Calculated properties

With PET-OMAD-S (machine-learned potential), we obtain for SnGeSiN4 (space group #6) (+1% biaxial strain in the (001) plane) an atomic volume of 13.2 Å³ per atom.
With LDA, we obtain for SC16 gallium monoarsenide an atomic volume of 20.4 Å³ per atom. When GaAs (F-43m) is measured, the volume is 22.59 Å³/atom (diffraction).
Calculations on cubic LaAlO3 (space group Pm-3m) with PBEsol yield an atomic volume of 10.7 Å³ per atom. Experimentally, LaAlO3 (Pm-3m) has a volume of 11.08 Å³/atom (diffraction).
Calculations on Pb4Mn4Ca3 (space group #121) with PBE yield an atomic volume of 24.8 Å³ per atom.
Calculations on ordered PbHf0.5Ti0.5O3 (space group #25) with PBE yield an atomic volume of 13.8 Å³ per atom.
With PBEsol, we obtain for BiCuK2Br6 (space group #225) an atomic volume of 32.7 Å³ per atom.
Calculations on ordered Rb0.5Na0.5O4I (space group #166) with PBEsol yield an atomic volume of 17.5 Å³ per atom.
With PBEsol, we obtain for CuYSe2 (space group #14) (+1.5% biaxial strain in the (100) plane) an atomic volume of 20.6 Å³ per atom.
Calculations on ordered Sn0.125Si0.375Ge0.5 (space group #156) with PBE yield an atomic volume of 23.8 Å³ per atom.
Calculations on ordered Zr0.25Hf0.75O2 (space group #115) (at 12 GPa) with PBE yield an atomic volume of 13.4 Å³ per atom.
With RPBE, we obtain for Ta2O5 (ditantalum pentoxide) (space group #139) an atomic volume of 19.4 Å³ per atom. When Ta2O5 (Pmmm) is measured, the volume is 12.73 Å³/atom (diffraction).
With PBEsol, we obtain for La2OSe2 (space group P21/c) (-1.6% biaxial strain in the (001) plane) an atomic volume of 23.4 Å³ per atom.